{"compound": "tetragonal Sb1 Te1 Y2", "space_group": "P4/mmm", "system": "keeping the In2SbTe lattice", "method": "PET-OMAD-S (machine-learned potential)", "wavenumber of the lowest-lying optical phonon at the Brillouin zone centre (negative if imaginary) [cm^-1]": 51.59}
{"compound": "BeMg4S5", "space_group": "I-4m2", "method": "GGA-PBEsol", "wavenumber of the lowest-lying optical phonon at the Brillouin zone centre (negative if imaginary) [cm^-1]": 70.81, "ε∞ (isotropic average)": 4.393, "mean long-wavelength refractive index": 2.096, "extraordinary minus ordinary refractive index": -0.016}
{"compound": "orthorhombic Al1 Cu5", "space_group": "Cmmm", "method": "MACE-MPA-0 (machine-learned potential)", "Voigt–Reuss–Hill shear modulus [GPa]": 45.88, "E_Hill [GPa]": 122.9, "νH": 0.340, "polycrystalline P-wave velocity [km/s]": 4.932, "transverse acoustic velocity vT in polycrystalline form [km/s]": 2.431, "θD^el [K]": 352.1}
{"compound": "KCl", "space_group": "P63/mmc", "method": "r²SCAN", "volume per atom [Å³ per atom]": 39, "measured": "KCl (Fm-3m): volume = 30.94 Å³/atom (diffraction)"}
{"compound": "InAlTe2", "space_group": "Cc", "method": "DFT-LDA", "remark": "doubtful: it includes the strain energy of another functional's geometry", "enthalpy of formation [eV/atom]": -0.3}
{"compound": "cubic Na2 O6 Te1 Ti1", "space_group": "Fm-3m", "method": "GGA-PBEsol", "conduction-band effective mass [m₀]": 0.44}
{"compound": "HgMgSe2", "space_group": "Pmc21", "system": "+3.6% biaxial strain in the (001) plane", "method": "GGA-PBEsol", "energy relative to the unstrained structure [meV/atom]": 16.41, "mean in-plane normal stress in the tension-positive convention [GPa]": 2.584}
{"compound": "orthorhombic Al3 Nb2 Ta1 Ti3 W3", "space_group": "Imm2", "system": "under biaxial strain of +1% in the (001) plane", "method": "GGA-PBEsol", "wavenumber of the lowest-lying optical phonon at the Brillouin zone centre (negative if imaginary) [cm^-1]": 74.51}
{"compound": "orthorhombic Al3 As1 P2", "space_group": "Imm2", "method": "DFT-LDA", "directionally averaged hole effective mass (harmonic mean) [m₀]": 0.349}
{"compound": "trigonal Al2 Cu1 Pt2", "space_group": "P3m1", "method": "GGA-PBEsol", "wavenumber of the lowest-lying optical phonon at the Brillouin zone centre (negative if imaginary) [cm^-1]": 104.8, "phonon-induced electrical resistivity parallel to the basal plane at 300 K [μΩ-cm]": 11.81, "phonon-limited resistivity along the c axis at 300 K [μΩ-cm]": 31.34, "electron-phonon coupling strength λ": 0.529, "electronic MFP λe (T = 300 K) [nm]": 7.192}
{"compound": "monoclinic S6 Sn1 Ti1 Zr1", "space_group": "Cm", "method": "vdW-DF2", "directionally averaged hole effective mass (harmonic mean) [m₀]": 1.241}
{"compound": "tetragonal ordered Mg0.5Hg0.5S", "space_group": "I-42d", "method": "GGA-PBEsol", "θD^el [K]": 212.5}
{"compound": "rhombohedral Bi2 Se2 Te1", "space_group": "R3m", "method": "rev-vdW-DF2", "remark": "without LO-TO splitting", "top zone-centre optical mode [cm^-1]": 160, "measured": "Bi2 Se2 Te1 (alloy, rhombohedral tetradymite, mixed Se/Te outer layers, R-3m): highest zone-centre phonon = 165 cm⁻¹ (Raman spectroscopy)"}
{"compound": "trigonal Ge1 Si2", "space_group": "P3m1", "system": "uniaxially strained by -2.4% along [0001]", "method": "Tersoff (force field)", "volume per atom [Å³ per atom]": 21}
{"compound": "orthorhombic Ca1 H1 P1", "space_group": "Pnma", "method": "GGA-PBEsol", "wavenumber of the lowest-lying optical phonon at the Brillouin zone centre (negative if imaginary) [cm^-1]": 102.5}
{"compound": "monoclinic H4 Li4 O3 S1", "space_group": "Pm", "method": "GGA-PBEsol", "remark": "doubtful: the cell and its end members may not have kept one structure", "alloy formation enthalpy from the Ama2 parent compounds LiOH and LiSH [meV/atom]": 29.79}
{"compound": "hexagonal Cs1 Na1 S1", "space_group": "P-6m2", "method": "HSE", "volume per atom [Å³ per atom]": 33, "measured": "Cs1 Na1 S1 (P4/nmm): volume = 30.43 Å³/atom (diffraction)"}
{"compound": "SiSe2F5", "space_group": "C2/m", "method": "HSE06+D3(BJ)", "wavenumber of the lowest-lying optical phonon at the Brillouin zone centre (negative if imaginary) [cm^-1]": 43.99}
{"compound": "tetragonal Pt5 Zn1", "space_group": "P4/mmm", "method": "HSE", "computed band gap Eg [eV]": 0.0}
{"compound": "triclinic Cl4 Se1 W1", "space_group": "P-1", "system": "keeping the WSCl4 lattice", "method": "r²SCAN+D3(BJ)", "average nearest-neighbor distance [Å]": 2.273, "average distance from the Se site to the atoms in its nearest-neighbour shell [Å]": 2.213}
{"compound": "rhombohedral ordered Cd0.4Mg0.6S0.4Te0.6", "space_group": "R3m", "system": "under biaxial strain of +2% in the (0001) plane", "method": "HSE", "strain perpendicular to the (0001) plane [%]": -1.494}
{"compound": "tetragonal Al2 B1 P3", "space_group": "I-4m2", "system": "[001], [110] shear strain component = +4.5%", "method": "r²SCAN", "energy relative to the unstrained structure [meV/atom]": 8.602, "shear stress τ [GPa]": 3.521}
{"compound": "cubic beryllium telluride", "space_group": "F-43m", "system": "under biaxial strain of +0.5% in the (111) plane", "method": "WC", "computed band gap Eg [eV]": 1.9, "measured": "unstrained BeTe (zinc blende, F-43m): band gap = 2.8 eV (300 K, indirect, optical reflection)"}
{"compound": "cubic aluminium monotelluride", "space_group": "Fm-3m", "system": "uniaxially strained by +1.5% along [001]", "method": "vdW-DF-C09", "density of states within about 0.2 eV of the Fermi energy [states/eV per atom]": 0.450, "mean carrier speed at the Fermi energy [10⁵ m/s]": 9.534, "energy relative to the unstrained structure [meV/atom]": 1.897, "uniaxial stress σ (positive in tension) [GPa]": 1.427}